Calculated properties

Q: What does r²SCAN+rVV10 give for LaMnSbO6 (P312) (-1% isotropic strain within the (0001) plane)?
A: The largest atomic spin magnetic moment is 2.626 μ_B, the local orbital moment on the most magnetic species is -0.018 μ_B, the strain energy is 2.476 meV per atom and the mean biaxial stress (tension positive) is -3.049 GPa.

Q: What does HSE give for Ba2LaRuO6 (R-3) (under uniaxial strain of +2% in the [0001] direction)?
A: The largest atomic spin magnetic moment is 2.197 μ_B, the strain energy is 1.704 meV per atom and the uniaxial normal stress (compression negative) is 1.776 GPa.
In experiments on unstrained Ba2LaRuO6 (P-1), the ordered moment is 1.96 μB (powder, for Ru, neutron diffraction).

Q: What does HSE give for manganese aluminum (Pm-3m) (parallel spin alignment)?
A: The largest atomic spin magnetic moment is 3.427 μ_B.
Measurements on MnAl (τ, P4/mmm) find an ordered moment of 1.94 μB (for Mn).

Q: What does TASK give for VCdI4 (C2/m)?
A: The largest atomic spin magnetic moment is 2.826 μ_B.

Task: estimate the HSE result for an isolated sheet of CoCrS2Br2.
Answer: largest atomic spin magnetic moment 2.798 μ_B

Q: What does PBEsol+SOC give for MnTiCl6 (R-3) ([11-20]–[0001] shear strain: +3.38%)?
A: The largest atomic spin magnetic moment is 4.371 μ_B and the largest orbital moment magnitude on any atom is 0.003 μ_B.

Q: What does GGA-PBE give for Sc5MnBi3 (P63/mcm)?
A: The largest atomic spin magnetic moment is 1.740 μ_B.

Task: estimate the HSE03 result for BaVS3 (Cmc21).
Answer: largest atomic spin magnetic moment 1.165 μ_B

Task: estimate the GGA-PBEsol result for Cr4AgHgSe8 (F-43m) (↑↑↓↓ spin order).
Answer: largest atomic spin magnetic moment 2.614 μ_B, relative energy (ferromagnetic start = 0) 90.97 meV per Cr atom and D(E) averaged from about 0.4 eV below to about 0.4 eV above EF 0.502 states/eV per atom

Q: What does rVV10 give for C10H22MnN4O16P4 (P-1) (at 2.5 GPa)?
A: The largest atomic spin magnetic moment is 4.292 μ_B.

Q: What does GGA-PBEsol give for BaCeCo2O6 (P4/mmm) (remark: doubtful)?
A: The largest atomic spin magnetic moment is 1.279 μ_B.

Task: estimate the HSE result for HfTaTi2O8 (C2/m) (+4.5% isotropic strain within the (001) plane).
Answer: largest atomic spin magnetic moment 0.466 μ_B

Q: What does PBEsol+U+SOC give for RbPrS2 (R-3m)?
A: The largest atomic spin magnetic moment is 1.863 μ_B and the largest orbital moment magnitude on any atom is 1.117 μ_B.

Task: estimate the LAK result for BaNiS2O8 (R-3).
Answer: largest atomic spin magnetic moment 1.765 μ_B

Task: estimate the DD-r²SCANH result for Rb2FeF5 (P4/mmm) (+3% uniaxial strain along [001]).
Answer: largest atomic spin magnetic moment 4.471 μ_B
When unstrained Rb2FeF5 (Pnma) is measured, the ordered moment is 3.4 μB (for Fe, extrapolated to low temperature, non-collinear, neutron diffraction).

Task: estimate the HSE result for CuAs2O6 (P-1) (at the lattice parameters of CuV2O6).
Answer: largest atomic spin magnetic moment 0.773 μ_B

Q: What does DSH give for Ca2MnI6 (P-31m) (external pressure of 1 GPa)?
A: The largest atomic spin magnetic moment is 4.678 μ_B.

Q: What does r²SCAN give for CrRh2Se4 (C2/m) (collinear up-up-down state)?
A: The largest atomic spin magnetic moment is 2.930 μ_B.

Q: What does HLE16 give for Na2PbMnP2O8 (P-3m1)?
A: The largest atomic spin magnetic moment is 4.698 μ_B.

Q: What does HSE give for LuCoGaO4 (Cm) (external pressure of 6 GPa)?
A: The largest atomic spin magnetic moment is 2.598 μ_B.

Q: What does LDA give for copper(III) fluoride (C2/m) (remark: doubtful: a missing or small moment may come from starting with too little spin, or none)?
A: The largest atomic spin magnetic moment is 0.000 μ_B.

Q: What does HSE give for LaFeO3 (Imma) (+1.6% biaxial strain in the (001) plane, other dimensions held)?
A: The largest atomic spin magnetic moment is 4.200 μ_B, the strain energy is 7.249 meV per atom and the mean biaxial stress (tension positive) is 5.705 GPa.
Experiment gives unstrained LaFeO3 (orthorhombic perovskite, Pnma) an ordered moment of 4.6 μB (for Fe).

Task: estimate the HSE03 result for Ba2IrCuO6 (I4/m) (remark: doubtful).
Answer: largest atomic spin magnetic moment 1.526 μ_B

Q: What does r²SCAN give for rhombohedral bismuth ferrite (-2% isotropic strain within the (11-20) plane)?
A: The largest atomic spin magnetic moment is 3.865 μ_B, the strain energy is 5.635 meV per atom and the mean biaxial stress (tension positive) is -3.788 GPa.
In experiments on unstrained BiFeO3 (rhombohedrally distorted perovskite, R3c), the ordered moment is 4.11 μB (single crystal, for Fe).

Task: estimate the rMS-RPBEl result for MnTi2Se4 (C2/m) (collinear up-up-down state).
Answer: largest atomic spin magnetic moment 3.909 μ_B and energy relative to the solution from a ferromagnetic initial guess 53.15 meV per Mn atom

Q: What does MVS give for La2MnZnAs2S2 (P-4m2) (-0.5% isotropic strain within the (100) plane)?
A: The largest atomic spin magnetic moment is 4.127 μ_B.

Q: What does r²SCAN give for SrRuTeO6 (P312) (-0.75% isotropic strain within the (0001) plane)?
A: The largest atomic spin magnetic moment is 1.294 μ_B, the strain energy is 1.469 meV per atom and the mean biaxial stress (tension positive) is -2.221 GPa.

Q: What does AM05 give for cesium hexafluoroosmate(V) (R-3m) (under uniaxial strain of -0.5% in the [1-100] direction)?
A: The largest atomic spin magnetic moment is 1.954 μ_B, the strain energy is 0.026 meV per atom and the uniaxial normal stress (compression negative) is -0.101 GPa.

Q: What does r²SCAN give for NaAc2FeO6 (Fm-3m) (remark: not the ground state)?
A: The largest atomic spin magnetic moment is 2.481 μ_B.

Q: What does HSE give for RbCrSe2O8 (P-3)?
A: The largest atomic spin magnetic moment is 2.855 μ_B.

Q: What does HSE give for CoNi5O8 (F-43m) (+2% isotropic strain within the (111) plane) (remark: doubtful: the run may have ended in a false, metastable or unconverged electronic or spin state)?
A: The largest atomic spin magnetic moment is 2.468 μ_B.

Q: What does HSEsol give for Sc2V2O7 (C2/m) (FM)?
A: The largest atomic spin magnetic moment is 1.093 μ_B.